Computed values

HSE06 gives SrCd2BrCl5 (space group P3m1) a calculated band gap of 4.4 eV.

r²SCAN, of the electrons alone, at long wavelengths gives Na2BaSnS4 (space group I-42m) a refraction index of 2.053 and a n_max − n_min of 0.030.

r²SCAN gives LiGe (space group R-3m) a net magnetic moment μ of 0.0 μB per atom.

r²SCAN, averaged at 300 K gives ThTeSeI2 (space group C2/m) an average effective mass of holes of 3.28 mₑ.

the Bethe-Salpeter equation (on r²SCAN's bands) gives scandium oxide bromide (ScOBr) (space group Cmcm) a S_1 exciton binding energy (BSE) of 0.879 eV, an energy of the first bright exciton relative to the lowest singlet exciton of 1 meV, a total oscillator strength of the first bright excitonic transition of 2.29 per nm³, a first bright exciton's oscillator strength in its most strongly absorbed polarisation of 6.9 per nm³ and a ΔE_ST of 94.8 meV.

r²SCAN predicts that Mg3In (space group R-3m) has a net transport spin polarization along the majority-spin direction of 0.0 %, a min. plasma freq. over all directions of 5.88 eV, a max. eigenvalue of the ω_p tensor of 6.00 eV, a ρλ product of 13.2 10⁻¹⁶ Ω m², a resistivity × electron MFP, best axis of 13.0 10⁻¹⁶ Ω m² and a resistivity × electron MFP, worst axis of 13.6 10⁻¹⁶ Ω m².

r²SCAN+rVV10 predicts that NbMoO5Br (space group Cm) has a mean atomic volume of 15 A^3/atom.

r²SCAN gives Ba2Rh3Ir2B4 (space group Fmmm) (wavelength: 633, thickness: 10) a chroma in the L*a*b* color space of 5, a solar absorptance of a flat surface of 52 %, a visible light transmittance of a film 10 nm thick of 29 %, a spectral width of the hyperbolic region of 0.00 eV and a reflectance difference between polarizations at 633 nm of 8 points.

r²SCAN gives Li8Ca3MgF16 (space group Pmm2) a net magnetic moment μ of 0.0 μB per atom.

When Ag3AsS3 (R3c) is measured, the optical gap is 2.01 eV (with the transitions taken as indirect, at an unstated temperature, from a Tauc plot). HSE06 predicts that Ag3AsS3 (space group R3c) has a calculated band gap of 1.8 eV.

r²SCAN gives TiBeSi (space group P4/nmm) a mean atomic volume of 13 A^3/atom.

r²SCAN gives K2TiSi3O9 (space group P63/m) a calculated density of 2.97 g/cm³, an energy relative to the most stable decomposition products of -19 meV per atom and a cohesive energy of 6.03 eV atom⁻¹.

r²SCAN gives YZnAl (space group P63mc) a net magnetic moment μ of 0.0 μB per atom.

r²SCAN gives La4O4BrCl3 (space group P4mm) a mean atomic volume of 20 A^3/atom.

at 0 K, r²SCAN gives Li2TiTeO6 (space group Pnn2) a max. clamped EO coefficient r_ij of 6.24 pm/V, a largest n³r at constant strain of 59.9 pm/V and a constant-strain n³r normalised by the permittivity along the field for the most favourable direction of 2.77 pm/V.

r²SCAN+rVV10 predicts that CaPoF6 (space group R-3) has an E_f of -3.0 eV atom⁻¹.